crystal, symmetry, system, experiment, method, remark, result
tetragonal Na2Mg2SbBi, "P4mm, no. 99", -, -, r²SCAN, -, theoretical band gap 1.2 eV
rhombohedral LaPt4Al3, "R-3m, no. 166", "+2.25% biaxial strain in the (11-20) plane, other dimensions held", -, HSE06, -, "density of states N(E) averaged over approximately EF ± 0.2 eV 0.234 states/eV per atom; strain energy per atom 15.89 meV per atom; average in-plane normal stress (+ tensile, − compressive) 6.039 GPa"
monoclinic Li4HCl2Br, "P2/m, no. 10", -, -, vdW-DF-cx, -, theoretical band gap 4.0 eV
wurtzite InN, "P6_3mc, no. 186", +1.5% uniaxial strain along [1-100], "unstrained InN (wurtzite, P63mc): band gap = 0.7 eV (298 K, approximate)", HSE06, -, theoretical band gap 0.6 eV
rhombohedral Sc2PbTiO6, "R3, no. 146", -, -, PBEsol, without LO-TO splitting, maximum zone-center phonon frequency (no LO-TO splitting) 676 cm^-1
RbK3Br4F4, Amm2, -, -, optB88-vdW, -, enthalpy of formation -2.2 eV per atom
rhombohedral BaMgAu2, "R-3m, no. 166", -, -, r2SCAN+rVV10+SOC, -, volume per atom 26 Å³ per atom
IrSn2, Fm-3m, -, -, LDA, -, density of states N(E) averaged over approximately EF ± 0.2 eV 0.436 states/eV per atom; mean carrier speed at the Fermi energy 7.638 10⁵ m/s
rhombohedral ZnAlPS, "R3m, no. 160", -, -, PBEsol, -, B0 82 GPa
rock-salt TiC, Fm-3m, +1.5% uniaxial strain along [110], unstrained TiC (Fm-3m): volume = 10.13 Å³/atom (diffraction), MEAM (force field), -, volume per atom 11 Å³ per atom
Ga2Al3As4Sb, R3m, -, -, r²SCAN, without LO-TO splitting, maximum zone-center phonon frequency (no LO-TO splitting) 381 cm^-1
pyrite-type TiO2, Pa-3, -, TiO2 (P42/mnm): volume = 10.41 Å³/atom (diffraction), PET-MAD-S 1.6 (machine-learned potential), -, volume per atom 10 Å³ per atom
tetragonal Ta3In, "P4/mmm, no. 123", "+2.4% biaxial strain in the (100) plane, other dimensions held", -, HISS+SOC, -, theoretical band gap 0.0 eV
Ti2TaRh, P4/mmm, -, -, r²SCAN, -, density of states N(E) averaged over approximately EF ± 0.2 eV 0.846 states/eV per atom; mean carrier speed at the Fermi energy 3.587 10⁵ m/s; unscreened plasma energy averaged over polarisation directions 4.676 eV; Drude ħω_p (ab-plane component) 5.308 eV; ωp ∥ c 3.039 eV; (ρλ)_avg over directions 9.648 10⁻¹⁶ Ω m²
orthorhombic GaAl4PAs4, "Imm2, no. 44", -, -, PET-MAD-S 1.6 (machine-learned potential), -, enthalpy of formation -0.6 eV per atom
tetragonal WIr2Ni, "P4/mmm, no. 123", -, -, SOGGA, -, volume per atom 13 Å³ per atom
RuNi2Cu, P-6m2, +0.5% biaxial strain in the (11-20) plane, -, PET-OMat-S (machine-learned potential), -, volume per atom 12 Å³ per atom
stannite Cu2ZnGeSe4, -, -, -, r2SCAN+rVV10, doubtful: it includes the strain energy of another functional's geometry, enthalpy of formation -0.4 eV per atom
K2SrTa2O7, I4/mmm, at 6 GPa, "K2SrTa2O7 (I4/mmm) at ambient pressure: band gap = 3.8 eV (powder, diffuse reflectance)", DSH, -, theoretical band gap 5.1 eV
monoclinic SiSeS, "P2/m, no. 10", -, -, rVV10, -, volume per atom 21 Å³ per atom
tetragonal BeZn3S4, "I-42m, no. 121", -, -, r2SCAN+D3(BJ), doubtful: it includes the strain energy of another functional's geometry, enthalpy of formation -1.1 eV per atom
cubic AlPdNiIn, "F-43m, no. 216", -, -, HSEsol, -, theoretical band gap 0.0 eV
trigonal PtTiTe3S, "P3m1, no. 156", -, -, rVV10, -, B0 40 GPa
trigonal AlSiP, "P3m1, no. 156", "-4.5% uniaxial strain along [0001], other dimensions held", -, LDA, -, strain energy per atom 23.90 meV per atom; σ_uniaxial (tensile > 0) -8.667 GPa
trigonal Li2PbF6, "P-31m, no. 162", -, -, vdW-DF2, -, elastic stiffness constant C33 98.81 GPa; elastic stiffness constant C44 43.45 GPa; Poisson's ratio νH in the Hill approximation 0.263; polycrystalline longitudinal elastic wave velocity vl 4.454 km/s; polycrystalline shear wave velocity 2.528 km/s; Debye temperature derived from elastic moduli 365.2 K
rhombohedral GaAl6P4As3, "R3m, no. 160", +1% biaxial strain in the (11-20) plane, -, PBEsol, -, out-of-plane strain ε⊥ for the (11-20) orientation -0.604 %
hexagonal Pd2Si, "P-62m, no. 189", -, formation enthalpy = -240 kJ/mol (298 K), rSCAN, -, enthalpy of formation -0.7 eV per atom
orthorhombic Sc2InN3, "Immm, no. 71", +1% uniaxial strain along [100], -, PBEsol, -, volume per atom 12 Å³ per atom
rhombohedral LiYSSe, "R3m, no. 160", -, -, HISS, -, theoretical band gap 3.1 eV
orthorhombic ZrVIr, "Imma, no. 74", -, -, optB88-vdW, doubtful: it includes the strain energy of another functional's geometry, enthalpy of formation -0.7 eV per atom
tetragonal CrSn2, "I4/mmm, no. 139", -, -, HSE06, -, enthalpy of formation 0.8 eV per atom
orthorhombic ScCuSnS3, "Ama2, no. 40", -, -, PBEsol, -, B0 49 GPa